When Hf2Zr3O10 in I4/mmm (+2% biaxial strain in the (001) plane) is calculated with GGA-PBEsol, the hole mass (harmonic mean over directions) is 0.697 m_e, the energy relative to the unstrained cell is 15.76 meV/atom and the mean in-plane stress, positive in tension is 11.82 GPa.
We ran LDA on AlGa<sub>2</sub>Sb<sub>3</sub> in Pm (uniaxial [001] strain of +2%) (remark: doubtful: the gap is so narrow that the bands may be crossed or inverted) and found that its calculated band gap is 0.10 eV.
When Ba<sub>6</sub>In<sub>5</sub>N in R-3c (-2.4% (11-20) biaxial strain) is calculated with GGA-PBE, the volume is 35.9 Å³/atom. In the lab, unstrained Ba6In5N (R-3c) shows a volume of 35.98 Å³/atom (293 K, diffraction).
We ran GGA-PBEsol on AlBiLa<sub>2</sub>O<sub>6</sub> in P4/mmm (remark: doubtful) and found that its density of states within about 0.2 eV of the Fermi level is 0.301 states/eV per atom.
When C<sub>2</sub>VZr in P4/nmm is calculated with SevenNet-l3i5 (machine-learned potential), the volume is 11.2 Å³/atom.
We ran LDA on ZrTiO4 in Cmmm (+0.8% biaxial strain in the (100) plane) and found that its energy relative to the unstrained cell is 2.483 meV/atom and its mean in-plane stress, positive in tension is 4.359 GPa.
When LiNaSe in P4/nmm is calculated with GGA-PBEsol, the hole mass (harmonic mean over directions) is 0.739 m_e, the shear modulus (Hill average) is 18.87 GPa, the Young's modulus (Hill average) is 46.75 GPa, the elastic constant C11 is 53.50 GPa and the elastic constant C12 is 18.52 GPa.
When F<sub>2</sub>Ge in P2<sub>1</sub>2<sub>1</sub>2<sub>1</sub> is calculated with rev-vdW-DF2, the volume is 15.7 Å³/atom. Experimentally, it has a volume of 16.73 Å³/atom (diffraction).
We ran PBE+D3(BJ) on MoReTe4 in Cm (-1.5% uniaxial strain along [010]) and found that its density of states within about 0.2 eV of the Fermi level is 0.412 states/eV per atom, its energy relative to the unstrained cell is 1.822 meV/atom and its uniaxial stress, positive in tension is -1.597 GPa.
When Sr2HfNbO6 in P4/mmm, no. 123 is calculated with SevenNet-l3i5 (machine-learned potential) (remark: without LO-TO splitting), the top optical phonon is 703 cm-1.
We ran vdW-DF-cx on a 2D sheet of Bi<sub>3</sub>Cl<sub>3</sub>Pt<sub>4</sub>Tl<sub>2</sub> (remark: doubtful) and found that its electron affinity is 3.83 eV.
When In2GaAlO6 in R3 (biaxial ε∥ = +2.4%, (0001) plane) is calculated with GGA-PBEsol, the mean electron mass is 0.20 m_e.
We ran PBE+D3 on AlAsInSb in Pm (uniaxial [100] strain of +2.25%) and found that its volume is 29.6 Å³/atom.
When Sc2Ga2Al3N7 in Cm is calculated with PET-OMAD-S (machine-learned potential), the lowest optical phonon at the zone centre (negative if imaginary) is 145.0 cm⁻¹.
We ran GGA-PBEsol on tetragonal WSi2 in I4/mmm (-1.2% uniaxial strain along [110]) and found that its volume is 13.3 Å³/atom. In the lab, unstrained WSi2 (I4/mmm) shows a volume of 13.48 Å³/atom (diffraction).
When Al<sub>2</sub>GaInSb<sub>4</sub> in Pm (uniaxial [001] strain of -1.5%) is calculated with GGA-PBEsol, the longest distance from Al to its first shell of neighbours is 2.699 Å and the mean transverse strain is 0.413 %.
We ran GGA-PBEsol on AlTi in P-6m2 (at a pressure of 8 GPa) and found that its lattice constant a is 2.777 Å, its lattice constant c is 4.546 Å, its density is 4.094 g/cm³, its mean distance to the nearest neighbour is 2.777 Å, its shortest distance from Ti to its first shell of neighbours is 2.777 Å and its longest distance from Ti to its first shell of neighbours is 2.782 Å. When AlTi (γ, tetragonal, P4/mmm) at ambient pressure is measured, the density is 3.84 g/cm³.
When MoS<sub>3</sub>SeV in P3m1 (same cell size and shape as TaMoS<sub>3</sub>Se) is calculated with r2SCAN+rVV10, the density of states within about 0.2 eV of the Fermi level is 0.096 states/eV per atom, the spin polarisation near the Fermi level is -40.30 % and the largest spin moment on one atom is 0.921 μB.
We ran GGA-PBE on Hf5TaN6 in Amm2 (+1.6% biaxial strain in the (001) plane, other dimensions held) and found that its mean distance to the nearest neighbour is 2.257 Å, its shortest distance from Hf to its first shell of neighbours is 2.254 Å and its longest distance from Hf to its first shell of neighbours is 2.320 Å.
When In<sub>3</sub>O<sub>6</sub>Y in R3 is calculated with r2SCAN+D3(BJ), the energy of formation is -2.36 eV/atom.
When GeHfNiSi in Pm (+2.4% (001) biaxial strain) is calculated with GGA-PBE, the volume is 16.2 Å³/atom.
When CoMnNi<sub>6</sub> in P4/mmm is calculated with PET-OMat-S (machine-learned potential), the lowest optical phonon at the zone centre (negative if imaginary) is 151.7 cm⁻¹.
We ran GGA-PBEsol on HfO<sub>2</sub> in Pa-3 and found that its bulk modulus is 259 GPa. As measured, HfO2 (PbCl2 type, Pnma) has a bulk modulus of 340 GPa.
When NiO in R-3m (uniaxial [11-20] strain of -1%) is calculated with rigid-ion Morse (force field), the energy relative to the unstrained cell is 0.852 meV/atom and the uniaxial stress, positive in tension is -2.986 GPa.
We ran GGA-PBEsol on Mo<sub>3</sub>N<sub>4</sub>W in P-3m1 and found that its volume is 9.8 Å³/atom.
When AlGa<sub>2</sub>P<sub>3</sub> in P3m1 (uniaxial [1-100] strain of +1.2%) is calculated with GFN1-xTB (tight binding), the energy relative to the unstrained cell is 0.986 meV/atom and the uniaxial stress, positive in tension is 1.208 GPa.
When MoSe<sub>2</sub>Te<sub>2</sub>W in P3m1 is calculated with SevenNet-0+D3(BJ) (machine-learned potential), the volume is 22.4 Å³/atom.
We ran SevenNet-l3i5 (machine-learned potential) on NbO<sub>4</sub>Y in P2/c (-1% (010) biaxial strain) and found that its volume is 12.5 Å³/atom. Experimentally, unstrained NbO4Y (C2/c) has a volume of 12.36 Å³/atom (diffraction).
We ran GGA-PBE on AlAuB<sub>7</sub>Fe<sub>3</sub> in Pm (remark: doubtful: it includes the strain energy of another functional's geometry) and found that its energy of formation is -0.01 eV/atom.
We ran GGA-PBEsol on Ir<sub>3</sub>Ta in Pm-3m (same cell size and shape as CrIr<sub>3</sub>) and found that its mean distance to the nearest neighbour is 2.672 Å and its mean distance from the Ta site to its 12 nearest neighbours is 2.672 Å.
We ran MS2 on TeZn in P6<sub>3</sub>/mmc and found that its density of states within about 0.2 eV of the Fermi level is 0.279 states/eV per atom and its mean Fermi velocity is 5.167 10⁵ m/s.
When a 2D sheet of In<sub>2</sub>SSe (under an in-plane biaxial strain of +1.2%) is calculated with MS2, the energy relative to the unstrained cell is 1.550 meV/atom and the mean in-plane stress, positive in tension is 0.887 N/m.